| Compound | Space group | Case | Theory | Remark | Result | experimental value |
|---|---|---|---|---|---|---|
| orthorhombic ordered In$_{0.2}$Ga$_{0.4}$Al$_{0.4}$As | #44 | - | PET-MAD-S 1.6 (machine-learned potential) | - | VRH shear modulus G 36.74 GPa; polycrystalline Young's modulus (Hill) 92.41 GPa; Poisson's ratio (Voigt–Reuss–Hill average) 0.258; Vickers hardness predicted by an empirical model 5.548 GPa; longitudinal wave speed c$_L$ in a polycrystal 4.872 km s⁻¹; shear sound speed (polycrystalline) 2.784 km s⁻¹ | - |
| tetragonal Ti$_2$N$_2$O | #139 | on the lattice of Hf2N2O | DFT-PBEsol | doubtful | average high-frequency dielectric constant 9.735; directionally averaged long-wavelength refractive index 3.120 | - |
| orthorhombic CaZr$_2$SeO$_8$ | #65 | - | HISS | - | CBM effective mass 0.73 mₑ | - |
| AgCuBi2Se4 | I-4 | at 4 GPa | PET-OMAD-S+D3(BJ) (machine-learned potential) | - | cell volume per atom 25.9 Å³/atom | - |
| monoclinic InGa$_4$N$_4$Sb | #8 | - | DFT (r2SCAN) | - | density ρ 6.446 g/cm3; nearest-neighbor distance averaged over all atoms 2.041 Å; lattice parameter a 11.71 Å; lattice parameter b 3.388 Å; unit cell dimension c 8.654 Å; β angle of the conventional unit cell 120.9 ° | - |
| B19 WIr | Pmma | +0.8% biaxial strain in the (001) plane | DFT (r2SCAN) | - | maximum distance from W to its first-shell neighbors 2.798 Å; out-of-plane strain ε$_⊥$ for the (001) orientation -0.502 % | - |
| orthorhombic ordered Sc$_{0.25}$Ga$_{0.25}$Al$_{0.5}$N | #65 | +0.75% uniaxial strain along [100] | hybrid DFT (HSE06) | - | cell volume per atom 9.4 Å³/atom | - |
| TaB2 | Pmmn | - | PET-OMAD-S (machine-learned potential) | - | cell volume per atom 10.2 Å³/atom | TaB2 (P6/mmm): volume 8.93 Å³/atom (diffraction) |
| tetragonal MnIr$_2$Ga | #123 | - | SevenNet-0 (machine-learned potential) | doubtful: it relaxed to a cell whose proportions differ from the given one's by over 8%; without LO-TO splitting | maximum zone-center phonon frequency (no LO-TO splitting) 196 cm-1 | - |
| monoclinic ordered In$_{0.75}$Al$_{0.25}$Sb$_{0.5}$As$_{0.5}$ | #5 | at 1 GPa | hybrid DFT (HSE06) | - | maximum distance from As to its first-shell neighbors 2.650 Å; volume strain ε$_V$ -1.767 % | - |
| tetragonal MgZr$_3$ | #139 | - | DFT-PBEsol | doubtful: the average over energy may be far from the value at the Fermi level itself, and can even change the other way | DOS within ~0.2 eV of E$_F$ 0.773 states/eV per atom | - |
| monoclinic SnSbAs$_2$ | #8 | - | SG4 | - | E$_f$ -0.05 eV atom⁻¹ | - |